Simulation summary

1. magnesium-doped AlSb with a dopant concentration of 10^17.6 cm⁻³, annealed at 450 °C after growth at 540 °C, an anion share of 0.3 and a hydrogen partial pressure of 10^−1 bar: r²SCAN log₁₀(p/cm⁻³) 17.53, supersaturation of the dopant -0.461 eV
2. Na3 O4 V1 in P-42_1c: DFT-r2SCAN crystallographic density D_x 2.97 g/cm3, energy above the convex hull of competing phases 42 meV atom⁻¹, energy of cohesion 4.71 eV/atom [observed: Na3 O4 V1 (cubic): density = 2.722 g/cm³]
3. perovskite KMgF3 in Pm-3m: r²SCAN+U, scaled to measurement r²SCAN+U emission energy E_em of Mn²⁺ 2.02 eV
4. CaCo2Si2 in I4/mmm, (001) surface, another cut, no spin: DFT-r2SCAN surface energy 1.44 J/m^2
5. K2Au2ZrTe4 in C2/m: r²SCAN+rVV10 ΔE_f -0.80 eV/atom
6. (111) In1 P1 Pt5 surface in P4/mmm: DFT-r2SCAN workfunction 5.05 eV
7. Ba1 Ga6 La3 in Amm2: DFT-r2SCAN ΔE_f -0.70 eV/atom
8. (11-20) Cd1 S1 Se1 Zn1 surface in R3m: r²SCAN+rVV10 surface energy 0.55 J/m^2
9. F6 Pb1 Sn1 Sr1 in P4/nmm: r²SCAN+rVV10 ΔE_f -3.11 eV/atom
10. Cs1 F5 Sn1 Zn1 in P-1: DFT-r2SCAN ΔE_f -2.62 eV/atom
11. Ir5 Th1 in P6/mmm: DFT-PBE computed band gap 0.00 eV [observed: band gap = 0 eV (D2_d, a metal, no gap)]
12. Tl3AsS3 in R3m: r²SCAN+rVV10 ΔE_f -0.39 eV/atom
13. K2 O6 S2 Zn1 in R-3m: DFT-r2SCAN crystallographic density D_x 2.34 g/cm3, energy of cohesion 3.94 eV/atom
14. Si(001) surface with 2 added N and 2 added H (configuration 008688): PBEsol total energy change from the initial state -2.57 eV
15. Cl6 Er1 Na3 in P2_1/c: r²SCAN+rVV10 average volume per atom 23.9 Å^3/atom [observed: volume = 25.21 Å³/atom (diffraction)]
16. Rb2SnTeO6 in P-1: DFT-r2SCAN crystallographic density D_x 5.09 g/cm3, energy above the convex hull of competing phases 17 meV atom⁻¹, energy of cohesion 4.03 eV/atom
17. Cs2ZnO2 in Ibam: r²SCAN, of the electrons alone, at long wavelengths n 1.881, birefringence 0.064
18. BaRe2Si2 in I4/mmm, (001) surface, another cut: DFT-r2SCAN surface energy 1.09 J/m^2
19. C5 Sn2 Ti6 in R-3m: DFT-r2SCAN total magnetic moment per atom 0.00 μB/atom
20. Se1 Te1 Ti1 in C2/m: r²SCAN+D4 average volume per atom 25.2 Å^3/atom
21. alpha-AgAlO2: DFT-r2SCAN crystallographic density D_x 6.29 g/cm3, energy above the convex hull of competing phases -59 meV atom⁻¹, energy of cohesion 5.22 eV/atom
22. Cd2 Cl7 Sb1 in R-3m: r²SCAN+rVV10 ΔE_f -1.22 eV/atom
23. Al6 Sr1 Y1 in P4/nmm: DFT-r2SCAN crystallographic density D_x 3.23 g/cm3, energy above the convex hull of competing phases 60 meV atom⁻¹, energy of cohesion 3.75 eV/atom, density of states at the Fermi level 0.44 per eV per atom
24. Al2 Pt1 Tb1 in Cmcm: DFT-r2SCAN crystallographic density D_x 8.88 g/cm3, energy above the convex hull of competing phases -20 meV atom⁻¹, density of states at the Fermi level 0.34 per eV per atom
25. F7 Pa1 Sr1 in P2_1/m, element: F, temperature: 800, vacancies: 0: PET-MAD corrected by r²SCAN, by classical dynamics base-10 logarithm of the fluorine tracer diffusion coefficient (or its upper limit) in the pristine crystal at 800 K from molecular dynamics using a DFT-corrected interatomic potential -5.35 cm²/s, log σ_ion (or upper bound) for F in the ideal lattice at T = 800 K -0.50 log₁₀ of S/cm, activation energy of fluorine self-diffusion in the defect-free crystal from molecular dynamics with a DFT-corrected interatomic potential 0.13 eV
26. ZrCuSi in Pnma: DFT-r2SCAN ΔE_f -0.71 eV/atom
27. Ge1 La1 Rh1 in Pnma: DFT-r2SCAN crystallographic density D_x 8.53 g/cm3, energy above the convex hull of competing phases 31 meV atom⁻¹, energy of cohesion 5.36 eV/atom, density of states at the Fermi level 0.30 per eV per atom
28. YPt3 in P63/mmc, no spin: DFT-r2SCAN ΔE_f -1.00 eV/atom [observed: YPt3 (Pm-3m): formation enthalpy = -347.6 kJ/mol (direct synthesis calorimetry)]
29. As1 Mg1 Pt1 in F-43m: DFT-r2SCAN ΔE_f -0.67 eV/atom
30. germanium containing 10^19.45 zinc atoms per cm³ and grown at 425 °C: r²SCAN (remark: an upper limit) common logarithm of the compensating charge per cubic centimetre 12
31. stannite-type CuZn2GaSe4: r²SCAN+rVV10 ΔE_f -0.69 eV/atom
32. Al1 Ga1 Pt1 in R-3m: DFT-r2SCAN ΔE_f -0.81 eV/atom